Compound; Symmetry; System; Functional; Result; lab value
chromium palladium boride (Cr₂PdB); No. 82; -; PBE; "lattice parameter along the a axis 8.983 Å; lattice parameter c 4.382 Å"; -
BaSnCO; P3m1; at 2 GPa; PBEsol; "lattice parameter along the a axis 3.741 Å; lattice parameter c 6.507 Å; volumetric mass density 5.980 g cm⁻³; average nearest-neighbor distance ⟨dNN⟩ 2.211 Å; minimum first-shell coordination distance d_min of Ba 2.396 Å; distance from Ba to its farthest first-shell neighbor 2.396 Å"; -
B2 NiAl; -; -; r2SCAN; "lattice parameter along the a axis 2.862 Å; volumetric mass density 6.071 g cm⁻³; average nearest-neighbor distance ⟨dNN⟩ 2.478 Å"; a = 2.88 Å (CsCl type, 298 K), density 5.96 g/cm³ (B2)
intermetallic InAlBi₂; No. 115; +2.4% (001) biaxial strain; PBE; "lattice parameter along the a axis 4.810 Å; lattice parameter c 6.458 Å; volumetric mass density 6.221 g cm⁻³; average nearest-neighbor distance ⟨dNN⟩ 2.866 Å; minimum first-shell coordination distance d_min of Bi 2.835 Å; distance from Bi to its farthest first-shell neighbor 2.962 Å"; -
copper(II) oxide (CuO); No. 131; +0.8% (001) biaxial strain; r2SCAN; "lattice parameter along the a axis 2.922 Å; lattice parameter c 5.106 Å; volumetric mass density 6.061 g cm⁻³; average nearest-neighbor distance ⟨dNN⟩ 1.940 Å; minimum first-shell coordination distance d_min of O 1.940 Å; distance from O to its farthest first-shell neighbor 1.940 Å"; unstrained CuO (tenorite, C2/c): density 6.4 g/cm³
CrLu₂N₂O₂; No. 187; 3 GPa; PBEsol; "lattice parameter along the a axis 3.202 Å; lattice parameter c 9.281 Å; volumetric mass density 9.309 g cm⁻³; average nearest-neighbor distance ⟨dNN⟩ 2.059 Å; mean distance between the lutetium site and the 6 closest atoms 2.280 Å"; -
WOSe; No. 187; under uniaxial strain of -4.5% in the [0001] direction; rev-vdW-DF2; "lattice parameter along the a axis 3.041 Å; lattice parameter c 11.32 Å; volumetric mass density 10.21 g cm⁻³; average nearest-neighbor distance ⟨dNN⟩ 2.312 Å; minimum first-shell coordination distance d_min of W 2.120 Å; distance from W to its farthest first-shell neighbor 2.504 Å"; -
intermetallic AuInSn₃; No. 9; -0.5% (100) biaxial strain; PBE; "lattice parameter along the a axis 12.29 Å; cell parameter along the b axis 6.688 Å; lattice parameter c 6.361 Å; volumetric mass density 8.483 g cm⁻³; average nearest-neighbor distance ⟨dNN⟩ 2.900 Å; minimum first-shell coordination distance d_min of Au 2.892 Å"; -
GeSi2N4; Pm; +1.6% uniaxial strain along [100]; PBEsol; "lattice parameter along the a axis 7.887 Å; cell parameter along the b axis 2.962 Å; lattice parameter c 7.752 Å; volumetric mass density 3.929 g cm⁻³; average nearest-neighbor distance ⟨dNN⟩ 1.758 Å; minimum first-shell coordination distance d_min of N 1.722 Å"; -
titanium tin selenide (TiSnSe₄); No. 164; +1% (0001) biaxial strain; PBE+D3(BJ); "lattice parameter along the a axis 3.717 Å; lattice parameter c 11.72 Å; volumetric mass density 5.713 g cm⁻³; average nearest-neighbor distance ⟨dNN⟩ 2.644 Å; minimum first-shell coordination distance d_min of Sn 2.695 Å; distance from Sn to its farthest first-shell neighbor 2.695 Å"; -
magnesium zinc oxide (Mg₄ZnO₅); No. 166; under uniaxial strain of -0.5% in the [0001] direction; PBEsol; "lattice parameter along the a axis 2.991 Å; lattice parameter c 36.34 Å; volumetric mass density 4.292 g cm⁻³; average nearest-neighbor distance ⟨dNN⟩ 2.104 Å; minimum first-shell coordination distance d_min of O 2.091 Å; distance from O to its farthest first-shell neighbor 2.133 Å"; -
copper tin germanide (Cu₆SnGe); No. 25; under uniaxial strain of +0.8% in the [010] direction; PBE; "lattice parameter along the a axis 4.273 Å; cell parameter along the b axis 5.583 Å; lattice parameter c 4.652 Å; volumetric mass density 8.567 g cm⁻³; average nearest-neighbor distance ⟨dNN⟩ 2.630 Å; minimum first-shell coordination distance d_min of Ge 2.628 Å"; -
intermetallic MnFe₂Co₂Ni₇; No. 47; -; PBE; "lattice parameter along the a axis 3.531 Å; cell parameter along the b axis 3.591 Å; lattice parameter c 10.59 Å; volumetric mass density 8.602 g cm⁻³; average nearest-neighbor distance ⟨dNN⟩ 2.479 Å; minimum first-shell coordination distance d_min of Fe 2.446 Å"; -
In3GaSb4; R3m; +1.5% uniaxial strain along [0001]; PBE; "lattice parameter along the a axis 4.612 Å; lattice parameter c 91.74 Å; volumetric mass density 5.313 g cm⁻³; average nearest-neighbor distance ⟨dNN⟩ 2.818 Å; minimum first-shell coordination distance d_min of In 2.852 Å; distance from In to its farthest first-shell neighbor 2.893 Å"; -
barium titanium tin oxide (Ba₂TiSnO₆); No. 123; -1% (001) biaxial strain; r2SCAN; "lattice parameter along the a axis 4.033 Å; lattice parameter c 8.170 Å; volumetric mass density 6.712 g cm⁻³; average nearest-neighbor distance ⟨dNN⟩ 2.165 Å; minimum first-shell coordination distance d_min of Ti 1.969 Å; distance from Ti to its farthest first-shell neighbor 2.017 Å"; -
intermetallic W₄Mo₃; No. 42; -1% (001) biaxial strain; PBEsol; "lattice parameter along the a axis 3.114 Å; cell parameter along the b axis 4.406 Å; lattice parameter c 31.42 Å; volumetric mass density 15.77 g cm⁻³; average nearest-neighbor distance ⟨dNN⟩ 2.698 Å; minimum first-shell coordination distance d_min of Mo 2.698 Å"; -
AgY2Ge2; P4/mbm; -; PBE; "lattice parameter along the a axis 7.150 Å; lattice parameter c 4.275 Å; volumetric mass density 6.548 g cm⁻³; average nearest-neighbor distance ⟨dNN⟩ 2.761 Å; minimum first-shell coordination distance d_min of Ag 2.818 Å; distance from Ag to its farthest first-shell neighbor 2.818 Å"; -
wurtzite indium(III) nitride; -; +0.5% (112̄0) biaxial strain; PBEsol; "lattice parameter along the a axis 3.548 Å; lattice parameter c 5.745 Å; volumetric mass density 6.864 g cm⁻³; average nearest-neighbor distance ⟨dNN⟩ 2.160 Å; minimum first-shell coordination distance d_min of N 2.160 Å; distance from N to its farthest first-shell neighbor 2.171 Å"; "unstrained InN (P63mc): density 6.89 g/cm³ (298 K, Archimedean displacement); unstrained InN (wurtzite, P63mc): a = 3.54, c = 5.74 Å"
lithium vanadium oxide (Li₈VO₆); No. 148; 9 GPa; PBEsol; "lattice parameter along the a axis 5.198 Å; lattice parameter c 14.42 Å; volumetric mass density 2.989 g cm⁻³; average nearest-neighbor distance ⟨dNN⟩ 1.866 Å; mean distance between the vanadium site and the 6 closest atoms 1.949 Å"; -
Lu3CrO6; Cmc21; -; PBE+U; "lattice parameter along the a axis 8.701 Å; cell parameter along the b axis 10.66 Å; lattice parameter c 5.379 Å"; -
wurtzite aluminum nitride; No. 186; under uniaxial strain of -0.5% in the [0001] direction; PBEsol; "lattice parameter along the a axis 3.117 Å; lattice parameter c 4.959 Å; volumetric mass density 3.263 g cm⁻³; average nearest-neighbor distance ⟨dNN⟩ 1.890 Å; minimum first-shell coordination distance d_min of Al 1.890 Å; distance from Al to its farthest first-shell neighbor 1.900 Å"; "unstrained AlN (2H, P63mc): density 3.26 g/cm³; unstrained AlN (wurtzite, P63mc): a = 3.111 Å"
InAlN2; Cm; +2.4% uniaxial strain along [010]; r2SCAN; "lattice parameter along the a axis 12.12 Å; cell parameter along the b axis 3.385 Å; lattice parameter c 7.868 Å; volumetric mass density 5.432 g cm⁻³; average nearest-neighbor distance ⟨dNN⟩ 1.959 Å; minimum first-shell coordination distance d_min of Al 1.874 Å"; -
copper dialuminide (CuAl₂); No. 139; +1.2% (001) biaxial strain; r2SCAN; "lattice parameter along the a axis 2.777 Å; lattice parameter c 11.18 Å; volumetric mass density 4.527 g cm⁻³; average nearest-neighbor distance ⟨dNN⟩ 2.612 Å; minimum first-shell coordination distance d_min of Al 2.612 Å; distance from Al to its farthest first-shell neighbor 2.908 Å"; "unstrained CuAl2 (θ', tetragonal, I4/mmm): a = 4.04, c = 5.8 Å (precipitate in Al-Li alloys); unstrained CuAl2 (θ, I4/mcm): density 4.36 g/cm³"
ZnCdSSe; No. 25; +2% (010) biaxial strain; PBE; "lattice parameter along the a axis 4.156 Å; cell parameter along the b axis 4.059 Å; lattice parameter c 6.004 Å; volumetric mass density 4.736 g cm⁻³; average nearest-neighbor distance ⟨dNN⟩ 2.486 Å; minimum first-shell coordination distance d_min of Se 2.494 Å"; -
tantalum vanadium oxide (TaVO₄); No. 65; -0.8% (001) biaxial strain; PBE; "lattice parameter along the a axis 6.564 Å; cell parameter along the b axis 6.687 Å; lattice parameter c 3.055 Å; volumetric mass density 7.328 g cm⁻³; average nearest-neighbor distance ⟨dNN⟩ 1.997 Å; minimum first-shell coordination distance d_min of Ta 1.986 Å"; -
cubic STO; -; under uniaxial strain of +1% in the [111] direction; LDA; "lattice parameter along the a axis 3.861 Å; volumetric mass density 5.295 g cm⁻³; average nearest-neighbor distance ⟨dNN⟩ 2.088 Å; minimum first-shell coordination distance d_min of Ti 1.930 Å; distance from Ti to its farthest first-shell neighbor 1.930 Å; strain averaged over the two transverse directions -0.250 %"; "unstrained SrTiO3 (Pm-3m): a = 3.91 Å (single crystal, substrate, X-ray diffraction); unstrained SrTiO3 (cubic perovskite, Pm-3m): density 5.116 g/cm³ (X-ray density)"
gadolinium zinc silicide (Gd₃Zn₂Si₃); No. 63; -; PBE+U; "lattice parameter along the a axis 4.212 Å; cell parameter along the b axis 10.81 Å; lattice parameter c 14.29 Å"; -
BTO (BaTiO₃); No. 38; -1.2% (100) biaxial strain; PBE; "lattice parameter along the a axis 4.010 Å; cell parameter along the b axis 5.729 Å; lattice parameter c 5.780 Å; volumetric mass density 5.832 g cm⁻³; average nearest-neighbor distance ⟨dNN⟩ 2.073 Å; minimum first-shell coordination distance d_min of Ti 1.855 Å"; "BaTiO3 (Amm2): a = 3.99, b = 5.669, c = 5.682 Å (diffraction, on the paper's own axes); unstrained BaTiO3 (tetragonal, P4mm): density 6.01 g/cm³ (single crystal)"
intermetallic MnZn; No. 221; -; PBEsol; "lattice parameter along the a axis 2.940 Å; volumetric mass density 7.864 g cm⁻³; average nearest-neighbor distance ⟨dNN⟩ 2.546 Å"; a = 3.07 Å (diffraction)
intermetallic NbMoAl₆; No. 123; 16 GPa; r2SCAN; "lattice parameter along the a axis 3.693 Å; lattice parameter c 8.186 Å; volumetric mass density 5.217 g cm⁻³; average nearest-neighbor distance ⟨dNN⟩ 2.611 Å; mean distance between the molybdenum site and the 12 closest atoms 2.697 Å"; -
intermetallic CrNi₃; No. 139; 6 GPa; PBEsol; "lattice parameter along the a axis 3.427 Å; lattice parameter c 6.996 Å; volumetric mass density 9.219 g cm⁻³; average nearest-neighbor distance ⟨dNN⟩ 2.423 Å; mean distance between the chromium site and the 12 closest atoms 2.440 Å"; -
Mo₂SeTe₃; No. 156; -0.75% (0001) biaxial strain; PBE+D3(BJ); "lattice parameter along the a axis 3.414 Å; lattice parameter c 13.49 Å; volumetric mass density 7.972 g cm⁻³; average nearest-neighbor distance ⟨dNN⟩ 2.653 Å; minimum first-shell coordination distance d_min of Se 2.546 Å; distance from Se to its farthest first-shell neighbor 2.546 Å"; -